Simulation summary

1. CaMn(PO$_{4}$)$_{2}$ (space group C2/m): r²SCAN+U net magnetization 0.00 Bohr magnetons per atom
2. LaCoPO (space group P4/nmm): r2SCAN net magnetization 0.14 Bohr magnetons per atom; vs experiment: saturation moment per atom = 0.075 μB (1111-type tetragonal, powder, 5 K, SQUID dc magnetization)